Calculated properties

r2SCAN run on CaGeN [P4/nmm] finished: electronic density of states near the Fermi level (within about 0.2 eV) = 0.167 states/eV per atom
AM05 run on Pt-Co-Al compound Pt2CoAl3 [P4/mmm], under uniaxial strain of +0.75% in the [110] direction finished: electronic density of states near the Fermi level (within about 0.2 eV) = 0.574 states/eV per atom
rMS-RPBEl run on B11 TiAu [P4/nmm] finished: electronic density of states near the Fermi level (within about 0.2 eV) = 0.518 states/eV per atom, average vF = 4.184 10⁵ m/s
HSE06 run on La6MnZnN2 (lanthanum manganese zinc nitride) [I4/mmm], under biaxial strain of -1.2% in the (110) plane finished: electronic density of states near the Fermi level (within about 0.2 eV) = 0.553 states/eV per atom, electron spin polarization in an energy window around EF = -34.36 %, max. atomic spin moment ms = 4.799 Bohr magnetons
r2SCAN run on BaMgAu2Zn2 [P-3m1], on the lattice of BaMgAu2Al2 finished: electronic density of states near the Fermi level (within about 0.2 eV) = 0.517 states/eV per atom, isotropically averaged Drude plasma energy = 5.388 eV, intraband plasma energy for polarisation parallel to the basal plane = 6.466 eV, orientationally averaged ρλ figure of merit = 13.47 10⁻¹⁶ Ω m², (ρλ)_ab = 9.666 10⁻¹⁶ Ω m²
rSCAN run on FeCo2Ga [Fm-3m], +0.8% biaxial strain in the (001) plane finished: electronic density of states near the Fermi level (within about 0.2 eV) = 0.408 states/eV per atom, average vF = 4.809 10⁵ m/s, electron spin polarization in an energy window around EF = -9.58 %, max. atomic spin moment ms = 2.925 Bohr magnetons
HSE06 run on Cd-Ir-Sn compound CdIr2Sn2 [P-3m1], under biaxial strain of +3% in the (0001) plane finished: electronic density of states near the Fermi level (within about 0.2 eV) = 0.388 states/eV per atom, total energy per atom referenced to zero strain = 24.08 meV/atom, mean biaxial stress (tension positive) = 6.194 GPa
HISS+SOC run on Cu-Mg-Al compound Cu6MgAl [Fm-3m] finished: electronic density of states near the Fermi level (within about 0.2 eV) = 0.227 states/eV per atom
HSE03 run on HfMoB2 (hafnium molybdenum boride) [Amm2], using the TaMoB2 cell parameters finished: electronic density of states near the Fermi level (within about 0.2 eV) = 0.103 states/eV per atom
LDA run on Li3Te (lithium telluride) [Pm-3m], using the Ag3Te cell parameters finished: electronic density of states near the Fermi level (within about 0.2 eV) = 0.185 states/eV per atom
HSE06 run on orthorhombic Cu3Ge, under biaxial strain of +1.5% in the (001) plane finished: electronic density of states near the Fermi level (within about 0.2 eV) = 0.195 states/eV per atom, mean biaxial stress (tension positive) = 2.607 GPa
LDA run on CSi3 [P2/m] finished: electronic density of states near the Fermi level (within about 0.2 eV) = 0.185 states/eV per atom
MS-PBEl run on EuIr2Ge2 (europium iridium germanide) [I4/mmm], using the CaIr2Ge2 cell parameters finished: electronic density of states near the Fermi level (within about 0.2 eV) = 0.736 states/eV per atom, electron spin polarization in an energy window around EF = 59.41 %, max. atomic spin moment ms = 6.482 Bohr magnetons
BLYP run on In [I4/mmm], -2% uniaxial strain along [001] finished: electronic density of states near the Fermi level (within about 0.2 eV) = 0.547 states/eV per atom, average vF = 11.87 10⁵ m/s, isotropically averaged Drude plasma energy = 8.571 eV, intraband plasma energy for polarisation parallel to the basal plane = 8.512 eV, unscreened plasma frequency along c = 8.688 eV, orientationally averaged ρλ figure of merit = 8.751 10⁻¹⁶ Ω m² [observed: unstrained In (I4/mmm): plasma energy 10.9 eV (unrestricted Drude plus two-Lorentz fit)]
HSE06 run on ZrTa2CN2 [I4mm] finished: electronic density of states near the Fermi level (within about 0.2 eV) = 0.250 states/eV per atom
PBEsol run on Nb-Ag compound NbAg3 [P4/nmm] finished: electronic density of states near the Fermi level (within about 0.2 eV) = 0.578 states/eV per atom, shear modulus (VRH average) = 32.10 GPa, E_Hill = 89.01 GPa, elastic tensor component C11 = 150.1 GPa, elastic tensor component C12 = 142.2 GPa, elastic tensor component C13 = 102.2 GPa
HSE12s+SOC run on Rh3Cd2Sb [P-3m1], on the lattice of Rh3Zn2Sb finished: electronic density of states near the Fermi level (within about 0.2 eV) = 0.403 states/eV per atom
r2SCAN+rVV10 run on Ni2P (nickel phosphide) [Fm-3m] finished: electronic density of states near the Fermi level (within about 0.2 eV) = 0.781 states/eV per atom, average vF = 4.664 10⁵ m/s, isotropically averaged Drude plasma energy = 6.848 eV, orientationally averaged ρλ figure of merit = 5.761 10⁻¹⁶ Ω m²
PBEsol+SOC run on La4Ni2Zn2BC [I4/mmm] finished: electronic density of states near the Fermi level (within about 0.2 eV) = 0.755 states/eV per atom
r2SCAN run on CaAg2La [Fm-3m] finished: electronic density of states near the Fermi level (within about 0.2 eV) = 0.764 states/eV per atom, average vF = 4.394 10⁵ m/s, isotropically averaged Drude plasma energy = 4.431 eV, orientationally averaged ρλ figure of merit = 12.89 10⁻¹⁶ Ω m²
WC run on Ir-Co-Cu-Al compound IrCoCu2Al4 [Cmm2] finished: electronic density of states near the Fermi level (within about 0.2 eV) = 0.095 states/eV per atom
PBEsol run on SrCa2Ga2As4 (strontium calcium gallium arsenide) [C2/m] finished: electronic density of states near the Fermi level (within about 0.2 eV) = 0.073 states/eV per atom
PBEsol run on WP2 (tungsten phosphide) [C2/m], under uniaxial strain of +1.5% in the [100] direction finished: electronic density of states near the Fermi level (within about 0.2 eV) = 0.289 states/eV per atom, total energy per atom referenced to zero strain = 4.022 meV/atom, axial stress under uniaxial loading (tensile positive) = 5.786 GPa
PBEsol run on Y3Ag2 [Cmmm] finished: electronic density of states near the Fermi level (within about 0.2 eV) = 0.945 states/eV per atom, shear modulus (VRH average) = 23.92 GPa, E_Hill = 63.02 GPa, isotropically averaged Drude plasma energy = 2.612 eV, orientationally averaged ρλ figure of merit = 22.08 10⁻¹⁶ Ω m², Poisson's ratio (Voigt–Reuss–Hill average) = 0.317
LDA run on Mg-Sc-Pt compound MgScPt [Cmcm], under biaxial strain of -3% in the (001) plane finished: electronic density of states near the Fermi level (within about 0.2 eV) = 0.637 states/eV per atom
r2SCAN+rVV10+SOC run on La-Rh-Ga compound LaRhGa3 [I4mm] finished: electronic density of states near the Fermi level (within about 0.2 eV) = 0.549 states/eV per atom
LDA run on W-Rh-Cu compound WRhCu4 [F-43m] finished: electronic density of states near the Fermi level (within about 0.2 eV) = 0.614 states/eV per atom
PBEsol run on Pt-Ni compound PtNi5 [P-6m2], under biaxial strain of -0.75% in the (0001) plane finished: electronic density of states near the Fermi level (within about 0.2 eV) = 1.997 states/eV per atom, electron spin polarization in an energy window around EF = -81.61 %, max. atomic spin moment ms = 0.721 Bohr magnetons, total energy per atom referenced to zero strain = 1.821 meV/atom, mean biaxial stress (tension positive) = -3.167 GPa
PBEsol run on Ta-Fe-Pt-Pd compound TaFePtPd [I-4m2] finished: electronic density of states near the Fermi level (within about 0.2 eV) = 1.093 states/eV per atom, average vF = 2.440 10⁵ m/s, electron spin polarization in an energy window around EF = -68.63 %, max. atomic spin moment ms = 2.038 Bohr magnetons
WC run on Ta-V-Al compound TaVAl [Imma] finished: electronic density of states near the Fermi level (within about 0.2 eV) = 0.817 states/eV per atom
r2SCAN run on Cu-Al compound CuAl [P6/mmm], using the NiAl cell parameters finished: electronic density of states near the Fermi level (within about 0.2 eV) = 0.254 states/eV per atom
HSE06 run on Nb-Co compound Nb2Co [I4/mcm], under biaxial strain of -1.5% in the (110) plane finished: electronic density of states near the Fermi level (within about 0.2 eV) = 0.587 states/eV per atom, total energy per atom referenced to zero strain = 4.179 meV/atom, mean biaxial stress (tension positive) = -3.238 GPa